C12H7O3F (P-1): theory against experiment

Volume
- measured: 9.90 Å³/atom (120 K, diffraction)
- measured: 9.84 Å³/atom (120 K, diffraction)
- calculated, r2SCAN+rVV10: 9.3 Å³/atom
- calculated, HSE06+D3: 9.99 Å³/atom